DFT results

Task: estimate the r²SCAN+rVV10 result for triclinic TlIn5GaO9F3 (P1, triclinic).
Answer: V/N 12.4 Å^3/atom

Task: estimate the r2SCAN result for rhombohedral In2Ti2Mo2N3 (R-3m, rhombohedral).
Answer: incompressibility 191 GPa

Task: estimate the r2SCAN result for Ag11V12IF72 (P2/m).
Answer: total magnetic moment per atom 0.00 μ_B/atom

In the lab, Na2ZrO3 (hexagonal) shows a density of 4 g/cm³.
Task: estimate the r2SCAN result for Na2ZrO3 (C2/m).
Answer: theoretical density 4.13 g/cm3, decomposition energy (negative if stable) -162 meV/atom and E_coh per atom 5.54 eV/atom

Task: estimate the r²SCAN+rVV10 result for In4GeTe3S (Pa-3).
Answer: total magnetic moment per atom 0.00 μ_B/atom

Q: What does r2SCAN give for tetragonal HoOI (P4/nmm, tetragonal)?
A: The elastic shear modulus is 20 GPa and the E-modulus is 48 GPa.

In the lab, ZnO (P63mc) shows an electronic permittivity of 3.7 (optical frequencies).
Q: What does r2SCAN give for ZnO (F-43m)?
A: The high-frequency dielectric constant ε_∞ (r2SCAN) is 4.49.

Q: What does PBEsol give for the (113) surface of Al4GeP3 (P-4m2)?
A: The surface energy γ is 0.94 J/m².

Task: estimate the r2SCAN result for Ti2PtBN (R-3m) (remark: with spin-orbit coupling).
Answer: decomposition energy (negative if stable) 112 meV/atom

Task: estimate the r2SCAN result for La4Sc4PSe10Br (P1).
Answer: ΔE_f -2.10 eV/atom

Task: estimate the r2SCAN result for monoclinic BaTb2O4 (P2_1/m, monoclinic).
Answer: incompressibility 122 GPa

Task: estimate the r²SCAN+rVV10 result for CsCuSnSe3 (Cmcm).
Answer: total magnetic moment per atom 0.00 μ_B/atom

Task: estimate the r2SCAN result for orthorhombic Sr4La3Ge13(010) surface (Cmcm, orthorhombic).
Answer: E_vac − E_F 2.09 eV

Q: What does r²SCAN+rVV10 give for rhombohedral Na5Sc2Sb3Se10 (R-3m, rhombohedral) (non-spin-polarized)?
A: The theoretical VBM–CBM gap is 1.09 eV.

Task: estimate the G0W0 with spin-orbit coupling result for tetragonal NbCl4 (I4/mmm, tetragonal).
Answer: theoretical VBM–CBM gap 1.86 eV

Q: What does r2SCAN give for tetragonal CaLaPd6 (P4/mmm, tetragonal)?
A: The ΔE_f is -0.67 eV/atom.

Q: What does r²SCAN+D4 give for trigonal AlSbO3(SeO3) (P3, trigonal)?
A: The theoretical density is 5.25 g/cm3.

Experiment gives CuGaCl4 (P-42c) a volume of 24.90 Å³/atom (288 K, diffraction).
Q: What does HSE06 give for tetragonal CuGaCl4 (P-42c, tetragonal)?
A: The V/N is 27.1 Å^3/atom.

Q: What does r2SCAN give for orthorhombic RbNaTiGeO5 (Aem2, orthorhombic)?
A: The total magnetic moment per atom is 0.00 μ_B/atom.

Task: estimate the r²SCAN+rVV10 result for trigonal Li5Ta24Se49 (P3m1, trigonal).
Answer: theoretical density 7.98 g/cm3, decomposition energy (negative if stable) 13 meV/atom, E_coh per atom 5.35 eV/atom and DOS at E_F 0.36 per eV per atom

Task: estimate the the study of doping limits (r²SCAN+rVV10, against HSE06's band edges) result for Ga2SbS2 (P-3).
Answer: p-type Fermi level limit above E_v -0.80 eV

When UTeO5 (Pbcm) is measured, the volume is 15.30 Å³/atom (diffraction).
Q: What does r²SCAN+D4 give for schmitterite (UTeO5)?
A: The V/N is 15.1 Å^3/atom.

Task: estimate the r2SCAN result for monoclinic Cs2PbHf2O6 (P2_1/c, monoclinic) (remark: with most of the surface rearranged).
Answer: area fraction of the dominant facet family in the Wulff shape 30 %

Task: estimate the vdW-DF-cx result for 2H-SnS2.
Answer: total magnetic moment per atom 0.00 μ_B/atom